compound & space group & case & functional & remark & cell volume per atom [Å³/atom] & measured \\
\hline
Na3Fe2NiO6 & C2/m, #12 & - & PBE+U & - & 10.8 & - \\
TiNb5CN5 & P4mm, #99 & - & PBEsol & - & 10.4 & - \\
ZrMoC2 & R-3m & -3.6% uniaxial strain along [0001] & PBE & - & 11.3 & - \\
MnFe2Co & P-6m2, #187 & - & MACE-MPA-0 (machine-learned potential) & - & 11.0 & - \\
HfZr3S4O4 & Cmmm, #65 & - & LDA & - & 16.4 & - \\
SiGe & Cm, #8 & - & optB88-vdW & - & 22.2 & - \\
Cu & Fd-3m, #227 & - & LDA & doubtful & 11.6 & Cu (Fm-3m): volume 11.60 Å³/atom (diffraction) \\
wurtzite MgSe & - & - & PBEsol & - & 26.1 & - \\
Au2Ta2P3Cl3 & Amm2, #38 & - & PBEsol & - & 18.6 & - \\
wurtzite AlSb & - & biaxial ε∥ = -2.4%, (11-20) plane & PBEsol & - & 28.2 & unstrained AlSb (F-43m): volume 28.86 Å³/atom (diffraction) \\
Hg2MgTe3 & P3m1, #156 & - & PBE+D3(BJ) & - & 34.3 & - \\
rutile VO2 & P42/mnm & - & CHGNet 0.3.0 (machine-learned potential) & doubtful: it relaxed to a cell whose proportions differ from the given one's by over 8% & 10.3 & volume 9.77 Å³/atom (diffraction) \\